compound	space group	case	functional	average volume per atom [Å^3/atom]	experiment
TiV3O9	C2/m	-	r²SCAN+U	12.0	-
Fe4 Ge2 Y1	P42/mnm	no spin	DFT-r2SCAN	13.7	-
Ge2 Mo2 O7	C2/m	-	r²SCAN+U	12.8	-
NaV2O5	Pmmn	-	r²SCAN+U	12.2	volume 12.12 Å³/atom (diffraction)
Ca5Si3	I4/mcm	-	DFT-r2SCAN	26.9	volume 27.13 Å³/atom (diffraction)
S1 Sb2	C2/m	-	vdW-DF-cx	28.9	-
Ba3Al5	P63/mmc	-	DFT-r2SCAN	29.3	-
Na2AuBi2	C2/m	-	DFT-r2SCAN	28.3	-